First-principles data

At the GGA-PBEsol level, orthorhombic Al$_{4}$GaInP$_{6}$ in C222 shows an average ε$_{∞}$ of 9.081 and a directionally averaged long-wavelength refractive index of 3.013.

At the GGA-PBE level, a sheet of MnPtSe2S2 shows an average nearest-neighbour interatomic distance of 2.416 angstrom, a thickness d from the bottommost to the topmost atom of 2.893 angstrom, a cell parameter a of 3.547 angstrom, a lattice constant b of 6.147 angstrom, an average bond length from S to its 3 closest atoms of 2.382 angstrom and an average bond length from Se to its 3 closest atoms of 2.508 angstrom.

At the PBE0@PBE level, the (010) facet of orthorhombic lead difluoride (5.8 Å film) shows a valence band maximum below the vacuum level of 7.59 eV.

At the GGA-PBEsol level, the (110) facet of sinoite (disilicon dinitride oxide) (18.8 Å film) shows a valence band maximum below the vacuum level of 6.76 eV.

According to GGA-PBEsol, cubic Cs$_{2}$H$_{6}$Mn in Fm$\bar{3}$m (remark: doubtful) has a highest spin magnetic moment among all atomic sites of 2.344 μB.

According to GGA-PBE, a free-standing 2D crystal of As$_{2}$Bi$_{2}$Sb$_{2}$Se$_{2}$Te$_{7}$ (remark: doubtful) has an EA of 4.63 eV.

According to SevenNet-0 (machine-learned potential), a neutral vacant arsenic site in tetragonal ordered InP$_{0.5}$As$_{0.5}$ in P$\bar{4}$m2 (32-atom cell, from the pure elements) has an E$_{form}$ of 1.60 eV.

According to PW91, a free-standing 2D crystal of monoclinic MoReS$_{4}$ in Cm (3 layers) has a work function φ of 4.50 eV.

According to GFN1-xTB (tight binding), AlGa5P6 in P31m has an atomic volume of 22.3 Å^3/atom.

According to PET-OMAD-S (machine-learned potential), trigonal Ge$_{2}$Si$_{3}$Sn in P3m1 has a G$_{VRH}$ of 36.18 GPa, a Young's modulus (Voigt–Reuss–Hill average) of 92.15 GPa, a C$_{11}$ of 121.8 GPa, a C$_{12}$ of 42.64 GPa, a C$_{13}$ of 37.26 GPa and a C$_{33}$ of 132.7 GPa.

At the GGA-PBEsol level, monoclinic ordered Pt$_{3}$Si$_{0.5}$Ge$_{1.5}$ in C2/m shows an average bond length from Ge to its 7 closest atoms of 2.569 angstrom and an average bond length from Si to its 7 closest atoms of 2.558 angstrom.

According to rev-vdW-DF2, orthorhombic GeS in Pnma (remark: doubtful) has an orientationally averaged effective hole mass (harmonic average) of 0.474 m0. Experimentally, GeS (Pnma) has a hole mass of 2.44 m_e (orthorhombic layered, along c, 77 K, ARPES).

At the DFT-LDA level, orthorhombic FeMnNi$_{3}$Pd$_{3}$ in Pmmm shows a D(E) averaged from about 0.4 eV below to about 0.4 eV above E$_{F}$ of 0.865 states/eV per atom, a DOS spin polarization near E$_{F}$ of -23.24 % and a highest spin magnetic moment among all atomic sites of 3.641 μB.

According to PBE+D3(BJ), the neutral selenium self-interstitial in triclinic ordered Sb$_{2}$S$_{0.5}$Se$_{0.5}$Te$_{2}$ in P1 (30-atom cell, from the pure elements) has an E$_{form}$ of 1.16 eV.

At the GGA-PBE level, the (001) surface of RuO2 in P42/mnm (9.4 Å film) shows a work function φ of 4.46 eV. In experiments on RuO2 (P42/mnm), the work function is 5 eV.

According to GGA-PBEsol, the (11$\bar{2}$0) facet of trigonal ordered Sn$_{0.25}$Si$_{0.25}$Ge$_{0.5}$ in P3m1 (6.2 Å film, hydrogen-capped) has an EA of 3.21 eV.

According to GGA-PBEsol, the (110) facet of cubic tantalum(IV) carbide (11.1 Å film) has a D(E) averaged from about 0.2 eV below to about 0.2 eV above E$_{F}$ of 0.373 states/eV per atom.

At the PET-OMat-S (machine-learned potential) level, the (001) facet of bcc elemental iron in Im$\bar{3}$m (11.2 Å film) shows a surface energy γ of 2.67 J m-2. Experimentally, Fe (Im-3m) has a mean surface energy of 1.95 J/m² (in ultra high vacuum or helium).

According to r2SCAN meta-GGA, an aluminum substitutional on gallium in hexagonal Co$_{3}$Ga in P6$_{3}$/mmc (1 in 6) has a D(E) averaged from about 0.4 eV below to about 0.4 eV above E$_{F}$ of 1.044 states/eV per atom, a DOS spin polarization near E$_{F}$ of -70.16 %, a M$_{tot}$ per cell of 27.85 μB and a highest spin magnetic moment among all atomic sites of 1.693 μB.

According to HSE06 hybrid DFT, the (100) facet of tetragonal HfO$_{6}$SnSr$_{2}$ in I4/m (8.7 Å film) has a calculated lowest direct bandgap of 3.970 eV.

At the optB86b-vdW level, orthorhombic ordered TlSe$_{0.25}$S$_{0.75}$ in Fmm2 (remark: doubtful: it includes the strain energy of another functional's geometry) shows a ΔE$_{f}$ of -0.30 eV per atom.

At the GGA-PBEsol level, a (100) slab of CeCu2Ge2 in I4/mmm (6.2 Å film) shows a D(E) averaged from about 0.2 eV below to about 0.2 eV above E$_{F}$ of 1.941 states/eV per atom, a DOS spin polarization near E$_{F}$ of 67.41 % and a highest spin magnetic moment among all atomic sites of 0.860 μB.

According to DFT-LDA, the (11$\bar{2}$0) facet of trigonal Ga$_{3}$P$_{2}$Sb in P3m1 (7.9 Å film) has an average nearest-neighbour interatomic distance of 2.367 angstrom, a distance between the top and bottom atomic planes of the slab of 7.170 angstrom and a separation of the closest pair of atoms of 2.300 angstrom.

At the DFT-LDA level, trigonal CsO$_{8}$ScW$_{2}$ in P$\bar{3}$m1 shows a calculated VBM–CBM gap of 3.98 eV.